Al₂CuNi (space group Cm); r²SCAN; cell parameter a: 4.714 angstrom; unit cell dimension b: 2.721 angstrom; unit-cell parameter c: 8.295 angstrom
Ni3Fe (space group P4/mmm), (110) surface, 5.2 Å film; BEEF-vdW; electronic density of states near the Fermi level (within about 0.2 eV): 1.283 states/eV per atom; spin polarization ratio near the Fermi energy: -72.03 %; maximum site-projected spin moment: 2.975 μ_B
Heusler Rh2CuSn (space group Fm-3m), (110) surface, 6.5 Å film; PET-OMat-S (machine-learned potential); surface energy: 1.52 J m⁻²
NbHf₆C₇ (space group R-3m); OFR2; electronic density of states near the Fermi level (within about 0.4 eV): 0.194 states/eV per atom
Ni₄Pt₃CoFe (space group Cm); EAM (force field); bulk modulus B: 199 GPa
Ni₃CoSc₄ (space group P4/mmm); GGA-PBEsol (remark: without LO-TO splitting); highest optical phonon frequency at Γ: 305 1/cm
TiBa₂Se₄(1 0 0) slab (space group I4/mmm), 9.8 Å thick; HSE; calculated direct gap Eg,dir: 1.138 eV
Hf2PtS3Se3 (space group Cm), sheet, 1 layer; r2SCAN+D3(BJ); E_vac − E_VBM: 5.95 eV
Pt₆HfSc (space group P4/mmm); MACE-MPA-0 (machine-learned potential); cell volume per atom: 16.3 A^3/atom
Mg2Zn3O5 (space group C2); r²SCAN; cell volume per atom: 11.8 A^3/atom
AgW₆ (space group R-3); r²SCAN; cell volume per atom: 16.0 A^3/atom
PdHo₂BaO₅ (space group P4/mbm); GGA-PBEsol; cell parameter a: 6.463 angstrom; unit-cell parameter c: 5.811 angstrom; crystal density: 8.944 g cm⁻³; mean NN distance: 2.177 angstrom; minimum interatomic distance: 1.979 angstrom; vs experimental value: a = 6.522, c = 5.855 Å (diffraction)
Zn₂HgCdMg₂Te₆ (space group C2); HSE (remark: doubtful: it includes the strain energy of another functional's geometry); mixing enthalpy with respect to Imm2 MgHgZnTe₃ and Imm2 MgCdZnTe₃: 0.280 meV atom⁻¹
CsPdO6I (space group P312), neutral Cs interstitial, 27-atom cell; r²SCAN; total spin moment ms of the cell: 1 μ_B; maximum site-projected spin moment: 0.284 μ_B
Pb₈S₅Se₃ (space group Pm), neutral vacancy on the Se sublattice (site 3 of 3), 32-atom host supercell, chemical potentials taken from the elemental phases; r²SCAN; E_form: 2.47 eV
rock-salt ZrN (space group Fm-3m), substitutional Ca impurity at the Zr site, 1 in every 27 substituted; r²SCAN; cell parameter a: 4.593 angstrom; ⟨d⟩ from the doped site to its 6 NNs: 2.362 angstrom; relative change in volume per atom: 0.475 %